DFT results

We ran GGA-PBEsol on La3In2Ga in P-3m1, trigonal (+1.6% (11-20) biaxial strain) and found that its volume per atom is 29 Å³ per atom.
We ran GGA-PBEsol on CoNiB in Aem2, orthorhombic (remark: doubtful) and found that its net magnetization is 0.2 μ_B/atom.
We ran r²SCAN on BiTe in P6_3/mmc, hexagonal and found that its ΔEf is 0.0 eV atom⁻¹. In experiments on BiTe (P-3m1), the formation enthalpy is -34 kJ/mol (298 K, EMF of concentration cells).
We ran GGA-PBEsol on MoAu4 in C2/m, monoclinic (fixed CrAu4 cell) and found that its net magnetization is 0.0 μ_B/atom.
When Ti2Nb2Ge3 in R-3m is calculated with GGA-PBEsol, the DOS near EF (about ±0.2 eV) is 0.438 states/eV per atom.
When rock salt YN in Fm-3m, cubic (-0.5% (111) biaxial strain) is calculated with r²SCAN, the strain energy is 0.890 meV atom⁻¹ and the average in-plane normal stress (+ tensile, − compressive) is -1.967 GPa.
We ran r²SCAN on BaCaRu2O6 in Pmn2_1, orthorhombic (at a pressure of 2.5 GPa) and found that its a-axis lattice constant is 7.815 Å, its unit-cell edge length b is 5.559 Å, its c-axis lattice parameter is 5.532 Å, its density is 6.570 g/cm³, its average distance from each atom to its closest neighbor is 2.079 Å and its minimum first-shell distance around Ba is 2.539 Å.
When C7H16F3NO3S in P-1, triclinic (at a pressure of 0.5 GPa) is calculated with DD-RSH-CAM, the calculated energy band gap is 11.4 eV.
When Sn6Si3C in I-4m2, tetragonal is calculated with GGA-PBEsol, the calculated energy band gap is 0.0 eV.
We ran HISS on L10 NiFe in P4/mmm and found that its net magnetization is 1.9 μ_B/atom. When Fe0.5Ni0.5 (alloy, Fm-3m) is measured, the saturation moment per atom is 1.56 μB (single crystal, 300 K, disordered, volume magnetization).
We ran LDA (VWN) on W3Sn in Pm-3n, cubic and found that its DOS near EF (about ±0.2 eV) is 0.549 states/eV per atom.
When CrMn2Co in Fm-3m, cubic is calculated with PET-OMat-S (machine-learned potential), the volume per atom is 12 Å³ per atom.
When Ba3ZnSe4 in R-3c, rhombohedral is calculated with evGW@r2SCAN, the calculated minimum direct band gap is 3.213 eV and the median of the optical transition energies is 7.014 eV.
We ran vdW-DF3-opt1 on spinel ZnGa2O4 in Fd-3m, cubic (under uniaxial strain of +0.8% in the [001] direction) (remark: doubtful) and found that its direction-averaged hole mass mh (harmonic mean) is 1.637 mₑ.
When Hf3VCo4 in P4/mmm, tetragonal (-1% (001) biaxial strain) is calculated with GGA-PBEsol, the volume per atom is 14 Å³ per atom.
When CsTlTcFCl5 in P42mc is calculated with LDA, the DOS near EF (about ±0.4 eV) is 0.879 states/eV per atom.
We ran r²SCAN on Y3CuS6 in P-1 and found that its calculated minimum direct band gap is 0.433 eV.
We ran SevenNet-l3i5 (machine-learned potential) on Ti3Ag3Co2 in R-3m, rhombohedral and found that its incompressibility is 143 GPa.
When RbKAg2Cl6 in P-1, triclinic is calculated with HSE, the calculated energy band gap is 0.0 eV.
We ran r²SCAN on AgNiCuAl in Pmmm and found that its DOS near EF (about ±0.2 eV) is 0.405 states/eV per atom and its mean magnitude of the group velocity on the Fermi surface is 6.329 10⁵ m/s.
When KRuO3 in P2_1/m, monoclinic is calculated with GGA-PBEsol, the net magnetization is 0.2 μ_B/atom.
We ran r²SCAN on Pd5Al in Pmmn and found that its volume per atom is 15 Å³ per atom.
We ran evGW0@PBEsol on K8NaLi3As4 in Imm2, orthorhombic and found that its calculated minimum direct band gap is 0.954 eV.
When InAlB2N4 in I-42m, tetragonal is calculated with r²SCAN (remark: doubtful), the direction-averaged hole mass mh (harmonic mean) is 0.624 mₑ.
We ran GGA-PBEsol on AlSiO3 in P-31m (+1.5% biaxial strain in the (0001) plane) and found that its electron band mass is 0.46 mₑ.
When YbScRh2Te2 in P-4m2 is calculated with PET-OMat-S (machine-learned potential), the elastic stiffness c44 is 54.96 GPa, the ν (Hill average) is 0.290, the polycrystalline longitudinal elastic wave velocity vl is 4.497 km/s, the transverse elastic wave velocity in the polycrystal is 2.444 km/s and the Debye temperature ΘD from the average sound velocity is 291.0 K.
When CsLiZrF6 in P312 (+3% biaxial strain in the (0001) plane, other dimensions held) is calculated with HSE, the average distance from each atom to its closest neighbor is 2.152 Å, the minimum first-shell distance around Li is 2.136 Å and the d_max from Li to its first coordination shell is 2.136 Å.
We ran MACE-MPA-0 (machine-learned potential) on Ta8V in I4/mmm, tetragonal (remark: without LO-TO splitting) and found that its maximum zone-center phonon frequency (no LO-TO splitting) is 156 cm-1.
We ran PET-OMAD-S (machine-learned potential) on AgZrNO in P4/mmm (at 2.5 GPa) and found that its volume per atom is 12 Å³ per atom.
When Co5Cu3 in R-3m, rhombohedral is calculated with BEEF-vdW, the net magnetization is 1.0 μ_B/atom.
We ran LDA on BaVI4 in P2/m and found that its largest on-site spin moment is 2.512 μB.
When V2MoGe2 in P4/mbm (+2% biaxial strain in the (110) plane, other dimensions held) is calculated with HSE, the DOS near EF (about ±0.2 eV) is 0.545 states/eV per atom, the strain energy is 15.40 meV atom⁻¹ and the average in-plane normal stress (+ tensile, − compressive) is 8.266 GPa.